Calculated properties

ScS (space group P63/mmc), spin-orbit: if heavy / linear response in r2SCAN / λ: 0.33; vs measured: ScS (rocksalt, Fm-3m): electron–phonon coupling constant = 0.61 (ceramic, by McMillan's formula, specific heat with McMillan formula)
AlB2 (space group P6/mmm) / linear response in r2SCAN / λ: 0.48
GaAl3 (space group R-3m), spin-orbit: if heavy / linear response in r2SCAN / λ: 0.54
Mg4RhPd6As6 (space group Im-3m), spin-orbit: if heavy / linear response in r2SCAN / λ: 0.49
Li2RuSi3 (space group P63/mmc) / linear response in PBEsol / λ: 1.07
Nb2B2C (space group R-3m) / linear response in PBEsol / λ: 0.78
ScZr2N3 (space group P63mc) / linear response in r2SCAN / λ: 0.23
MoRu3B8 (space group Pmm2), spin-orbit: if heavy / linear response in r2SCAN / λ: 0.30